Ge6 Nb1 Ta2 (space group C222, No. 21); DFT (LDA); density of states within about 0.4 eV of the Fermi energy: 0.337 states/eV per atom
chromium tantalate (space group Cmmm, No. 65), (100) facet, 9.8 Å thick film; DFT-PBE; γ_surf: 1.58 J m⁻²
YbBiSb (space group Amm2); DFT-PBE; lattice constant a: 4.531 Å; b-axis length: 4.573 Å; cell parameter along the c axis: 16.72 Å
tantalum trialuminide, (100) surface slab, around 8 angstroms thick, outermost aluminum swapped out for indium; DFT-PBE; density of states within about 0.2 eV of the Fermi energy: 0.644 states/eV per atom
Al2 Ga1 N3 (space group Cm, No. 8), neutral antisite Al on the Ga sublattice (site 1 of 2), 36 atoms per supercell; HSE06@PBE; computed widest gap in the density of states around EF: 4.570 eV; computed occupied-unoccupied gap: 4.570 eV; vs measured: Al2 Ga1 N3 (alloy, P63mc): band gap 4.87 eV (film, optical transmittance and reflectance)
MgCd3 (space group Pm-3m), (111) surface, 5.1 Å film; DFT-PBE; work function Φ: 4.01 eV
As1 Ga1 In4 Sb4 (space group Imm2, No. 44); DFT-r2SCAN; mean bond length at the Sb site for 4-fold coordination: 2.802 Å
C1 Se1 Y2 (space group R-3m, No. 166), (11-20) facet, 7.4 Å thick film; DFT-PBE; ionization energy: 3.31 eV
rock-salt lanthanum antimonide (space group Fm-3m, No. 225); DFT-r2SCAN (remark: doubtful: it includes the strain energy of another functional's geometry); formation energy: -1.52 eV/atom; vs measured: formation enthalpy -261.1 kJ/mol (300 K, direct-reaction isoperibol calorimetry)
germanium dioxide (space group I41/amd, No. 141), Ga-on-Ge substitution, on 1 of 10 sublattice sites; DFT-PBEsol; lattice constant a: 3.735 Å; cell parameter along the c axis: 9.105 Å; average nearest-neighbor distance at the 6-coordinate dopant site: 1.955 Å; change in average atomic volume: 0.685 %
C1 N2 Nb4 (space group I4/mmm, No. 139); DFT-r2SCAN; density of states within about 0.2 eV of the Fermi energy: 0.439 states/eV per atom
Ag1 Al1 (space group R-3m, No. 166), (11-20) facet, 4.4 Å thick film; DFT-PBE; work function Φ: 4.46 eV
Al1 Ga2 P3 (space group P3m1, No. 156); DFT-PBE; lattice constant a: 3.895 Å; cell parameter along the c axis: 9.527 Å
NiCu (space group P-6m2), (11-20) surface, 6.2 Å film; DFT-PBEsol; density of states within about 0.2 eV of the Fermi energy: 1.085 states/eV per atom
Bi1 Sb3 Se3 Te3 (space group Pm, No. 6), two-dimensional (2D) nanosheet, 1-layer; HSE06@PBE; computed band gap: 1.14 eV
melilite-type La2Si3N4O3, (100) facet, 11.7 Å thick film; DFT-PBEsol; γ_surf: 2.28 J m⁻²
Pd1 Si2 Ti1 (space group Pmn21, No. 31), (100) facet, 5.9 Å thick film; DFT-PBEsol; density of states within about 0.2 eV of the Fermi energy: 0.663 states/eV per atom
Cu1 Ga1 O1 S1 (space group P3m1, No. 156); MACE-MPA-0 (machine-learned potential); formation energy: -0.80 eV/atom
D019 MoCo3, (0001) facet, 8.2 Å thick film; DFT-PBE; γ_surf: 2.64 J m⁻²
Mg1 O8 W2 Zn1 (space group P2, No. 3), vanadium-on-W substitution (site 1 of 2), on 1 of 8 sublattice sites; optB88-vdW (remark: doubtful: it includes the strain energy of another functional's geometry); substitutional energy: 1.72 eV
TiSi (space group Cmmm), (100) surface, 3.6 Å film; r2SCAN+rVV10; density of states within about 0.2 eV of the Fermi energy: 0.951 states/eV per atom
germanium diselenide (space group I-42d, No. 122), neutral antisite Ge on the Se sublattice, supercell of 24 atoms, under selenium-rich conditions; DFT-PBE; defect formation enthalpy ΔHf: 2.04 eV
Al1 In1 N2 (space group P3m1, No. 156), (11-20) facet, 5.0 Å thick film; PET-OMat-S (machine-learned potential); γ_surf: 1.48 J m⁻²
PbCl2-type thorium dioxide, neutral vacant Th site, 24 atoms per supercell; DFT-PBEsol; net magnetic moment of the simulation cell (spin only): 3.974 μB; largest single-site spin moment (m_max): 0.731 μB
Br2 Ga1 Ni1 S2 (space group Pmm2, No. 25), neutral vacant Ni site, 24 atoms per supercell; DFT-r2SCAN; density of states within about 0.4 eV of the Fermi energy: 0.506 states/eV per atom; net magnetic moment of the simulation cell (spin only): 0.000 μB; largest single-site spin moment (m_max): 0.000 μB
L10 iron platinum, (110) facet, 7.6 Å thick film; WC; density of states within about 0.2 eV of the Fermi energy: 1.064 states/eV per atom; largest single-site spin moment (m_max): 3.166 μB
Co1 Cu1 Si2 (space group Pmc21, No. 26), (010) facet, 11.5 Å thick film; DFT-PBE; work function Φ: 3.99 eV
La1 Nb1 O8 Ta1 Y1 (space group P2, No. 3); DFT-PBEsol; computed band gap: 3.51 eV
As1 In3 P2 (space group I-4m2, No. 119), (100) facet, 6.3 Å thick film; DFT-PBEsol; mean nearest-neighbour (NN) spacing: 2.552 Å; film thickness measured between the outermost atomic centers: 4.822 Å; closest atom–atom distance: 2.521 Å
Al8 Mo1 Ti3 (space group Imm2, No. 44), neutral vacant Al site (site 1 of 8), pure-element reservoirs, 24-atom supercell; DFT-PBEsol; defect formation enthalpy ΔHf: 1.97 eV
WNi (space group P4/mmm), (110) surface, 9.4 Å film; DFT-PBE; density of states within about 0.2 eV of the Fermi energy: 0.904 states/eV per atom
ZrTiP2Cl2 (space group Pm), sheet, 3 layers; DFT (LDA) (remark: doubtful); ionization energy: 6.52 eV